| formula | symmetry | case | functional | remark | result | experiment |
|---|---|---|---|---|---|---|
| B2 RuV | - | - | PBEsol | - | density of states within about 0.2 eV of the Fermi level 1.648 states/eV per atom; mean Fermi velocity 3.022 10⁵ m/s | - |
| SiO2 | P21/c, monoclinic | - | PBEsol0 | - | computed band gap 8.2 eV | SiO2 (quartz, P3121): band gap 9.0 eV (approximate) |
| Ag2CdS2 | P21/c | - | PBEsol | - | bulk modulus 60 GPa | - |
| rubidium magnesium phosphide RbMgP | P4/nmm, tetragonal | - | PET-OMAD-S (machine-learned potential) | without LO-TO splitting | highest zone-center phonon frequency 328 cm-1 | - |
| AsSbSeTe2 | C2 | at 4 GPa | AM05 | - | computed band gap 0.0 eV | - |
| C2Cl4N3P | Cmcm | - | r2SCAN+rVV10 | - | mean electron effective mass 4.15 m_e | - |
| C20H16 | P-1 | at 1.5 GPa | rVV10 | doubtful: the cell isn't fully relaxed | volume 8 Å³/atom | C20H16 (P-1) at ambient pressure: volume 9.36 Å³/atom (143 K, diffraction) |
| stannite ZnCu2SiTe4 | - | +2.4% biaxial strain in the (001) plane | PBEsol | - | energy relative to the unstrained cell 6.167 meV/atom; mean in-plane stress, positive in tension 1.575 GPa | - |
| C2H12F6N2Si | C2/c, monoclinic | - | evGW0@r2SCAN | - | computed band gap 11.7 eV | - |
| Ca-Ce-Pd compound Ca3CePd4 | P4/mmm, tetragonal | - | r2SCAN | - | density of states within about 0.2 eV of the Fermi level 0.789 states/eV per atom; spin polarisation near the Fermi level 53.01 %; largest spin moment on one atom 0.872 μB | - |
| lanthanum silver silicide LaAg2Si2 | I4/mmm, tetragonal | - | PET-OMat-S (machine-learned potential) | - | formation energy -0.5 eV/atom | - |
| 4H(b)-TaSe2 | - | -2.4% biaxial strain in the (10-10) plane | rev-vdW-DF2 | - | density of states within about 0.4 eV of the Fermi level 0.543 states/eV per atom; energy relative to the unstrained cell 8.762 meV/atom; mean in-plane stress, positive in tension -2.846 GPa | - |
| Mg-Pd-Pt compound Mg5Pd4Pt | P4/mmm, tetragonal | +3.38% shear strain between [100] and [001] | mBEEF | doubtful | density of states within about 0.2 eV of the Fermi level 0.233 states/eV per atom | - |
| NaCl-type SrO | - | - | N12 | - | formation energy -2.6 eV/atom | formation enthalpy -589.1 kJ/mol (298 K) |
| HgMg5S4Se2 | P3m1, trigonal | -4.5% biaxial strain in the (11-20) plane | WC | - | mean electron effective mass 0.19 m_e | - |
| vanadium tin sulfide VSn2S6 | R-3, rhombohedral | - | LDA | doubtful: it includes the strain energy of another functional's geometry | formation energy -0.6 eV/atom | - |
| Fe-Co-Pt compound FeCo9Pt2 | P3m1, trigonal | +2% biaxial strain in the (11-20) plane | PBEsol | - | density of states within about 0.4 eV of the Fermi level 0.978 states/eV per atom; spin polarisation near the Fermi level -56.91 %; largest spin moment on one atom 2.702 μB; energy relative to the unstrained cell 11.98 meV/atom; mean in-plane stress, positive in tension 7.982 GPa | - |
| tantalum molybdenum nitride Ta3MoN2 | P-3m1, trigonal | P-3m1 order with 25% unlike pairs | revTPSS | - | computed band gap 0.0 eV | - |
| thallium gallium fluoride TlGaF6 | R-3, rhombohedral | - | PBEsol | - | shear modulus (Hill average) 23.70 GPa; Young's modulus (Hill average) 55.74 GPa; elastic constant C11 52.53 GPa; elastic constant C12 -1.51 GPa; elastic constant C13 27.37 GPa | - |
| Mo-Co-Al compound MoCo4Al5 | P4/mmm, tetragonal | - | HSE06 | - | volume 12 Å³/atom | - |
| Ti3C2Si | P63/mmc | at 3 GPa | r2SCAN+rVV10 | - | volume 12 Å³/atom | Ti3C2Si (P63/mmc) at ambient pressure: volume 12.06 Å³/atom (diffraction) |
| Al2In4P3Sb2As | R3, rhombohedral | -1.5% biaxial strain in the (10-10) plane | evGW@r2SCAN | - | computed smallest direct gap 0.505 eV | - |
| manganese nickel aluminum sulfide Mn2Ni3AlS8 | R-3m, rhombohedral | - | HISS | - | volume 18 Å³/atom | - |
| Ta-W-Mo compound Ta3W2Mo3 | Pmmm, orthorhombic | +1% biaxial strain in the (001) plane | PBEsol | - | computed band gap 0.0 eV | - |
| GaB2NSb2 | P3m1, trigonal | - | HSE06 | - | density of states within about 0.2 eV of the Fermi level 0.061 states/eV per atom; shear modulus (Hill average) 78.95 GPa; Young's modulus (Hill average) 191.2 GPa; elastic constant C11 227.4 GPa; elastic constant C12 57.45 GPa; elastic constant C13 38.43 GPa | - |
| mercury lead selenide HgPbSe2 | P-4m2, tetragonal | - | HSE06 | - | volume 35 Å³/atom | - |
| rock-salt CdSe | - | +5.4% shear strain between [110] and [001] | HSE06 | doubtful | computed band gap 0.3 eV | unstrained CdSe (P63mc): band gap 1.7 eV (300 K) |
| Sc2MnZrO6 | R3 | on the lattice of Sc2MnTiO6 | HSE06 | - | largest spin moment on one atom 4.537 μB | - |
| rubidium indium titanium chloride RbIn2TiCl6 | R3, rhombohedral | - | BLYP | - | density of states within about 0.2 eV of the Fermi level 0.548 states/eV per atom; spin polarisation near the Fermi level 100 %; largest spin moment on one atom 0.949 μB | - |
| V5Au7 | C2/m | - | PBEsol | - | mean distance from the Au site to its 12 nearest neighbours 2.799 Å | - |
| C9H3BCl4F2N2 | P-1, triclinic | at 1.5 GPa | HSE06+D3(BJ) | - | mean electron effective mass 2.27 m_e | - |
| mercury chromium nickel oxide Hg5CrNi2O8 | P4/mmm, tetragonal | - | r2SCAN | - | formation energy -0.6 eV/atom | - |